Simulation summary

| formula | symmetry | system | functional | remark | computed band gap [eV] | experiment |
|---|---|---|---|---|---|---|
| rock-salt barium monoxide | - | - | DSH | - | 4.72 | band gap 4.2 eV (single crystal) |
| platinum monosulfide | P4_2/m | (001) in-plane biaxial strain of -1.5% | DFT-HSE06 | - | 1.22 | unstrained PtS (P42/mmc): optical gap 1.4 eV (at an unstated temperature, by diffuse reflectance) |
| TiRhCu | C2/c | (010) in-plane biaxial strain of +1.5% | AM05 | - | 0.00 | - |
| Cu2Ga2Se3Te | C2 | +3.6% shear strain between [100] and [010] | DD-r2SCANH+SOC | - | 1.09 | - |
| PrInSe2 | Amm2 | - | DFT-HSE06 | doubtful | 0.31 | - |
| BiInSb2S6 | Cm | - | RS-DDH+SOC | - | 1.05 | - |
| InGaAl2N4 | Amm2 | - | DFT-PBEsol | - | 1.63 | - |
| NiCoO2 | R-3m | - | DFT-HSE06 | - | 0.00 | - |
| RbK4AuP2 | R-3m | - | DFT-HSE06 | - | 1.76 | - |
| Cd2Zn2SeTe3 | P3m1 | - | DFT-HSE06 | - | 1.05 | - |
| cadmium gallium oxide | P-42m | (001) in-plane biaxial strain of +2.4% | DFT-HSE06 | - | 3.08 | unstrained CdGa2O4 (Fd-3m): band gap 3.5 eV (powder, diffuse reflectance) |
| GeSi6C | P3m1 | (0001) plane strained biaxially by +1.5%, remaining dimensions unchanged | GFN1-xTB (tight binding) | - | 0.26 | - |
| PbCd2S2Se | Cmc2_1 | - | OFR2 | - | 2.04 | - |
| W2CuPt | P4/mmm | - | DFT-r2SCAN | - | 0.00 | - |
| caesium hexafluorobromate | R-3m | (11-20) in-plane biaxial strain of +2.25% | DFT (LDA) | - | 3.43 | - |
| Mo3In | P4/mmm | - | PBEsol+DMFT | - | 0.00 | - |